Calculated properties

Q: What does PW91 give for L12 AuPd3 (Pm-3m) (remark: without LO-TO splitting)?
A: The highest Γ-point phonon frequency is 192 1/cm.

Q: What does PET-OMAD-S (machine-learned potential) give for rhombohedral NbZrC₂ (R3̄m) (remark: without LO-TO splitting)?
A: The highest Γ-point phonon frequency is 667 1/cm.

Q: What does PET-OMAD-S (machine-learned potential) give for w-BN (P63mc) (remark: without LO-TO splitting)?
A: The highest Γ-point phonon frequency is 1130 1/cm.
In the lab, BN (hexagonal, AA' stacking, P63/mmc) shows a highest zone-centre phonon of 1367 cm⁻¹ (infrared spectroscopy).

Task: estimate the DFT-LDA result for orthorhombic ordered W₀.₅Mo₀.₅O₃ (Pmm2) (remark: without LO-TO splitting).
Answer: highest Γ-point phonon frequency 999 1/cm

Q: What does DFT-LDA give for Ga3Li (Pm-3m) (-2.4% biaxial strain in the (111) plane, other dimensions held) (remark: without LO-TO splitting)?
A: The highest Γ-point phonon frequency is 357 1/cm.

Q: What does GGA-PBEsol give for BaPbTi2O6 (Amm2) (remark: without LO-TO splitting)?
A: The highest Γ-point phonon frequency is 771 1/cm.

Task: estimate the GGA-PBE result for tetragonal Be₄CdSe₅ (I4̄m2) (remark: without LO-TO splitting).
Answer: highest Γ-point phonon frequency 565 1/cm

Q: What does GGA-PBEsol give for tetragonal ordered Mg₀.₅Zn₀.₅S (P4̄m2) (remark: without LO-TO splitting)?
A: The highest Γ-point phonon frequency is 349 1/cm.

Q: What does r2SCAN meta-GGA give for a two-dimensional crystal of P (phosphorus) (remark: without LO-TO splitting)?
A: The highest Γ-point phonon frequency is 547 1/cm.

Q: What does DFT-LDA give for MgSnS2 (P4mm) (remark: doubtful; without LO-TO splitting)?
A: The highest Γ-point phonon frequency is 369 1/cm.

Task: estimate the MEAM (force field) result for Ni3Cu4 (C2/m) (remark: without LO-TO splitting).
Answer: highest Γ-point phonon frequency 270 1/cm

Q: What does GGA-PBEsol give for rock-salt scandium phosphide (remark: without LO-TO splitting)?
A: The highest Γ-point phonon frequency is 323 1/cm.

Task: estimate the PET-OMat-S (machine-learned potential) result for tetragonal NbZrN₂ (P4/mmm) (remark: without LO-TO splitting).
Answer: highest Γ-point phonon frequency 468 1/cm

Task: estimate the MACE-MPA-0 (machine-learned potential) result for tetragonal ZrZn₄Sb₂As₂ (P4/mmm) (remark: without LO-TO splitting).
Answer: highest Γ-point phonon frequency 203 1/cm

Q: What does GGA-PBEsol give for rhombohedral Li₇AgO₄ (R3̄m) (remark: without LO-TO splitting)?
A: The highest Γ-point phonon frequency is 825 1/cm.

Q: What does GGA-PBE give for cubic ZrNiF₆ (Fm3̄m) (remark: without LO-TO splitting)?
A: The highest Γ-point phonon frequency is 641 1/cm.